{"formula": "(100) CaY2As2 surface", "sg": "P4/mbm, no. 127", "case": "11.6 Å thin film", "xc": "WC", "calculated band gap [eV]": 0.00}
{"formula": "(110) Mg5AgIn4 surface", "sg": "P4/mmm, no. 123", "case": "4.6 Å thin film", "xc": "r2SCAN+SOC", "density of states within about 0.2 eV of the Fermi level [states/eV per atom]": 0.426}
{"formula": "Ta2NiSi2", "sg": "C2/m", "case": "(100) surface, 8.3 Å film", "xc": "r2SCAN", "density of states within about 0.2 eV of the Fermi level [states/eV per atom]": 0.661}
{"formula": "K2NaScF6", "case": "(100) film, about 12 Å thick, with Cl for the outermost F", "xc": "HSE06", "ionization potential [eV]": 8.42}
{"formula": "Hf3Pd4Si4", "sg": "Immm, no. 71", "xc": "OFR2", "density of states within about 0.4 eV of the Fermi level [states/eV per atom]": 0.320}
{"formula": "ZnIn6P5As2", "sg": "C2, no. 5", "case": "well-separated dopants", "xc": "CHGNet 0.3.0+D3(BJ) (machine-learned potential)", "interaction energy of the pair (negative for attraction) [eV]": -0.048}
{"formula": "HfZr2S6", "case": "two-dimensional (2D) nanosheet", "xc": "r2SCAN", "lattice constant a [Å]": 6.363, "height between the outermost atoms [Å]": 2.868}
{"formula": "Y6In2NO", "sg": "Fm-3m, no. 225", "case": "neutral missing indium atom (v(In)), cell size N_atoms = 40", "xc": "SOGGA", "density of states within about 0.4 eV of the Fermi level [states/eV per atom]": 0.614}
{"formula": "Y4Pt4GaSn", "sg": "P4/m, no. 83", "xc": "PBEsol", "remark": "doubtful: the cell and its end members may not have kept one structure", "energy of mixing from Y2Pt2Sn and Y2Pt2Ga in the P4/mbm structure [meV/atom]": 2.661}
{"formula": "IrRh4", "sg": "I4/m", "xc": "r2SCAN+D3(BJ)-ATM", "formation energy [eV/atom]": -0.02}
{"formula": "Cu2GaBSe3S", "sg": "Pm, no. 6", "xc": "HSE06", "calculated band gap [eV]": 0.40}
{"formula": "C14 Laves phase YbCd2", "xc": "HSE06", "remark": "doubtful: it includes the strain energy of another functional's geometry", "formation energy [eV/atom]": -0.31}
{"formula": "(110) MgSc3Ni2 surface", "sg": "P4/mmm, no. 123", "case": "4.4 Å thin film", "xc": "PBEsol+DMFT", "largest lasting moment of a d shell in the paramagnet [μB]": 0.033, "largest instantaneous moment of a d shell [μB]": 1.010, "mass enhancement of the quasiparticles": 1.035}
{"formula": "Ba2VSeS3", "sg": "P2_1, no. 4", "xc": "r2SCAN", "formation energy [eV/atom]": -1.85}
{"formula": "(010) YNbN2O surface", "sg": "Pmc2_1, no. 26", "case": "18.5 Å thin film", "xc": "HISS", "calculated band gap [eV]": 3.58}
{"formula": "(001) SrGeN2 surface", "sg": "P2_1/c, no. 14", "case": "10.5 Å thin film", "xc": "HSE06", "calculated band gap [eV]": 2.46}
{"formula": "(100) DyNi2P2 surface", "sg": "I4/mmm, no. 139", "case": "3.8 Å thin film", "xc": "PBEsol", "spin polarisation near the Fermi level [%]": -74.49, "largest spin moment on one atom [μB]": 4.494}
{"formula": "(110) Y3Zn2Al3 surface", "sg": "Cmcm, no. 63", "case": "8.1 Å thin film", "xc": "HSEsol", "calculated band gap [eV]": 0.00}
{"formula": "α-hafnium diantimonide", "xc": "HSE06", "density of states within about 0.4 eV of the Fermi level [states/eV per atom]": 0.214}
{"formula": "BaP10", "sg": "Cmc2_1, no. 36", "case": "lead at the phosphorus position (Pb(P)) (site 6 of 8), site fraction 1/60", "xc": "PBEsol", "substitution energy [eV]": 1.41}
{"formula": "inverse perovskite Ba3PbO", "sg": "Pm-3m, no. 221", "xc": "r2SCAN", "volume [Å³/atom]": 33.0, "measured": "volume 32.54 Å³/atom (diffraction)"}
{"formula": "(101) Fe3Pt2 surface", "sg": "I4/mmm, no. 139", "case": "7.9 Å thin film", "xc": "WC", "remark": "doubtful: it includes the strain energy of another functional's geometry", "surface energy [J/m2]": 2.60}
{"formula": "WPt", "sg": "Amm2, no. 38", "case": "iridium at the platinum position (Ir(Pt)) (next to 4 Pt and 8 W), site fraction 1/18", "xc": "r2SCAN", "density of states within about 0.4 eV of the Fermi level [states/eV per atom]": 0.551}
{"formula": "ordered Sn0.5Ge0.5Si2N4", "sg": "I-4, no. 82", "case": "neutral missing tin atom (v(Sn)), 56-atom supercell, referenced to the pure elements", "xc": "PBEsol", "formation energy [eV]": 7.77}